- Fe3C2 (space group Cmcm): rev-vdW-DF2 net magnetization 0.75 μB/atom
- Mg2Al2ZnS6 (space group C2/m): hybrid DFT (HSE06) computed lowest direct band-gap energy E_dir 2.875 eV
- AlIn2Sb3 (space group Imm2), -1% uniaxial strain along [100]: DFT (r2SCAN) longest Al bond length in the first coordination shell 3.725 Å, avg. transverse strain ε_T 0.059 %
- Mo2Nb2S5Se3 (space group P3m1), at 3 gigapascals: r²SCAN+D3(BJ) (remark: doubtful) unit-cell edge length c 23.19 Å
- GaAg8 (space group I4/mmm), cell parameters taken from Ag8Pb: vdW-DF2 computed VBM–CBM gap 0.00 eV
- Ga2Hf2O7 (space group C2/m): BLYP (remark: doubtful: it includes the strain energy of another functional's geometry) heat of formation -2.67 eV per atom
- SrBa2Ag3AsSb2 (space group Amm2): PET-OMat-S (machine-learned potential) volume 29.1 A^3/atom
- lead nickel tungstate (Pb2NiWO6) (space group C2/m): TASK net magnetization 0.20 μB/atom
- TlKCl4 (space group I41/a), +3% isotropic strain within the (100) plane: PET-MAD-S 1.6 (machine-learned potential) volume 31.6 A^3/atom; vs measured: unstrained TlKCl4 (I41/a): volume = 30.33 Å³/atom (diffraction)
- GaNa2I3 (space group C2/m), C2/m-type ordering: hybrid DFT (HSE06) heat of formation -1.11 eV per atom
- BiTl3Te4 (space group I4/mmm): DFT (r2SCAN) theoretical density 8.202 g/cm³, average nearest-neighbor distance ⟨d_NN⟩ 3.180 Å, unit-cell parameter a 6.376 Å, unit-cell edge length c 13.27 Å, mean Tl-site bond distance (CN = 6) 3.250 Å
- TaCsCl3 (space group P63/mmc): PET-OMat-S (machine-learned potential) polycrystalline shear modulus in the Voigt-Reuss-Hill approximation 13.79 GPa, VRH-averaged elastic modulus E 35.16 GPa, c11 42.73 GPa, c12 21.78 GPa, c13 9.49 GPa, c33 68.58 GPa